{"compound": "Bi2Au2NaRb3", "space_group": "Pm, No. 6", "method": "HSE", "lattice constant a [Å]": 6.526, "lattice constant b [Å]": 6.799, "lattice constant c [Å]": 7.042, "density [g/cm³]": 6.087, "mean distance to the nearest neighbour [Å]": 3.169, "mean distance from Bi to its 2 nearest neighbours [Å]": 2.745}
{"compound": "MoNb2Se4Te2", "space_group": "P3m1, No. 156", "system": "Ta dopant on a Nb site (site 2 of 2), 12.5% Ta doping", "method": "rVV10", "lattice constant a [Å]": 3.534, "lattice constant c [Å]": 20.60, "change in volume per atom [%]": -0.062}
{"compound": "tetragonal scheelite BiVO4", "space_group": "I41/a", "system": "Zn substituting for Bi, 12.5% Zn", "method": "r²SCAN", "lattice constant a [Å]": 5.091, "lattice constant c [Å]": 11.57, "change in volume per atom [%]": -1.632}
{"compound": "Ca3MgO4", "space_group": "Cmmm", "system": "S substituting for O (next to 5 Ca and 1 Mg), 1 in 16", "method": "HSE", "lattice constant a [Å]": 6.725, "lattice constant b [Å]": 9.384, "lattice constant c [Å]": 3.372, "mean distance from the doped site to its 6 nearest neighbours [Å]": 2.530, "change in volume per atom [%]": 4.606}
{"compound": "Au5Cu", "space_group": "P-62m", "system": "Li substituting for Au (next to 9 Au and 3 Cu), 1 in 30", "method": "r²SCAN", "lattice constant a [Å]": 4.949, "lattice constant c [Å]": 4.699, "mean distance from the doped site to its 12 nearest neighbours [Å]": 2.826, "change in volume per atom [%]": -0.705}
{"compound": "MgZrAuAg", "space_group": "F-43m", "system": "Hf substituting for Zr, 1 in 8", "method": "r²SCAN", "lattice constant a [Å]": 6.690, "mean distance from the doped site to its 8 nearest neighbours [Å]": 2.868, "change in volume per atom [%]": -0.231}
{"compound": "WTaC2", "system": "(11-20) surface slab, ≈7-Å-thick layer", "method": "GGA-PBEsol", "lattice constant a [Å]": 5.117, "lattice constant b [Å]": 11.39, "mean distance to the nearest neighbour [Å]": 2.111, "height between the outermost atoms [Å]": 5.842}
{"compound": "IrRuTaSc", "space_group": "F-43m, No. 216", "method": "r²SCAN", "lattice constant a [Å]": 6.360}
{"compound": "In3Ga5Se6S2", "space_group": "Pm", "method": "r2SCAN+D3(BJ)", "lattice constant a [Å]": 6.621, "lattice constant b [Å]": 3.814, "lattice constant c [Å]": 16.27}
{"compound": "Na2FrSbS4", "space_group": "I-42m, No. 121", "method": "HSE", "lattice constant a [Å]": 7.369, "lattice constant c [Å]": 9.184, "density [g/cm³]": 3.456, "mean distance to the nearest neighbour [Å]": 2.621, "shortest distance between two atoms [Å]": 2.337}
{"compound": "GaRhZr", "space_group": "P-62m, No. 189", "method": "r²SCAN", "lattice constant a [Å]": 7.255, "lattice constant c [Å]": 3.330, "density [g/cm³]": 8.658, "mean distance to the nearest neighbour [Å]": 2.668, "shortest distance between two atoms [Å]": 2.581, "experiment": "a = 7.214, c = 3.367 Å (X-ray diffraction)"}
{"compound": "TaHfZr2C2N2", "space_group": "C2/m, No. 12", "method": "r²SCAN", "lattice constant a [Å]": 10.73, "lattice constant b [Å]": 3.234, "lattice constant c [Å]": 11.21, "density [g/cm³]": 10.29, "mean distance to the nearest neighbour [Å]": 2.257, "β of the conventional cell [°]": 100.0}